DFT results

We ran r²SCAN on FeMnB2 [Amm2] and found that its V/N is 8 Å3/atom.

We ran r2SCAN+U on CaFe5O8 [I-4m2] and found that its V/N is 12 Å3/atom.

We ran r2SCAN+rVV10 on LiOH [Pmc21] and found that its ρ is 1.76 g/cm3 and its E_coh is 3.94 eV atom⁻¹. In the lab, LiOH (P4/nmm) shows a density of 1430 kg/m³ and a cohesive energy of 266.48 kcal/mol (single crystal, atomization enthalpy at 298.15 K).

When ScCuCl4 [Cmcm] is calculated with r²SCAN, the V/N is 23 Å3/atom.

When SiHCl3 [P63] is calculated with G₀W₀@r2SCAN, the computed smallest vertical QP gap minus fundamental QP gap (G₀W₀ without e–h interaction) is 0.08 eV.

We ran r2SCAN+U+rVV10 on VNiOF5 [P-1] and found that its maximum atomic magnetic moment μ_max is 1.72 Bohr magnetons, its saturation magnetisation μ_0M_s is 0.00 T and its min(E_non-FM) − EFM is -4 meV per magnetic atom.

We ran r²SCAN on In6Pt2Ni [I4/mmm] and found that its V/N is 21 Å3/atom.

When Ta3TiC4 [Pm-3m] is calculated with r²SCAN, the modulus of elasticity in shear is 233.4 GPa and the Young's modulus E is 564 GPa.

When Cu2KS2 [I4/mmm] is calculated with GGA-PBEsol, the ρ is 4.14 g/cm3 and the DOS at the Fermi level is 0.57 per eV per atom.

When SrCr(BO3)2 [P-1] is calculated with r2SCAN+U (remark: the magnetic order is undecided), the maximum atomic magnetic moment μ_max is 1.75 Bohr magnetons, the saturation magnetisation μ_0M_s is 0.21 T and the min(E_non-FM) − EFM is 0.0 meV per magnetic atom.

We ran HSE on Ba2SeI2 [R-3m] and found that its computed Eg is 3.7 eV.

We ran r²SCAN on GdAg2 [I4/mmm] and found that its bulk elastic modulus is 79 GPa.

We ran GGA-PBE on Ga6ZnZr2 [Pmmm] (spin-restricted) and found that its bulk elastic modulus is 90 GPa.

When β-FeSi2 is calculated with r²SCAN, the electronic contribution to the dielectric constant from r2SCAN is 21.01. Experiment gives it an electronic permittivity of 31.4.

When Al2Pt2Eu [P4/nmm] is calculated with r²SCAN, the ΔHf is -1.1 eV atom⁻¹.

We ran HSE on wurtz-stannite CdLi2SiS4 and found that its magnetic moment is 0.0 Bohr magnetons per atom.

We ran r2SCAN+rVV10 on Ba2GeAs2 [P21/c] and found that its ρ is 5.29 g/cm3, its formation energy ΔEcp relative to the most competing phases is -23 meV/atom and its E_coh is 4.04 eV atom⁻¹.

When Pb2HgRh3 [P6/mmm] is calculated with r²SCAN, the V/N is 21 Å3/atom.

We ran r²SCAN on PdBaSb [P63/mmc] and found that its modulus of elasticity in shear is 21 GPa and its Young's modulus E is 57 GPa.

When YLuLi2Te4 [P-3m1] is calculated with r2SCAN with spin-orbit coupling, the VBM spin splitting (r2SCAN) is 0.000 meV, the r2SCAN Rashba coefficient αR at the valence band maximum is 0.00 eV Å, the CBM spin splitting (r2SCAN) is 0.000 meV, the Rashba coupling strength αR at the bottom of the conduction band in r2SCAN is 0.00 eV Å and the valley splitting Δv of the valence band edge at the r²SCAN level is 0.000 meV.

When SnK3RbO3 [P1] is calculated with HSE, the computed Eg is 2.5 eV.

When SnIr2Se5 [P2/m] is calculated with HSE, the computed lowest direct bandgap is 1.41 eV.

When Mn3Cl5F [P-1] is calculated with r2SCAN+U+rVV10, the computed lowest direct bandgap is 3.93 eV.

When PbSeO3 [P41] is calculated with r²SCAN, the V/N is 16 Å3/atom. In the lab, PbSeO3 (P21/m) shows a volume of 15.93 Å³/atom (diffraction).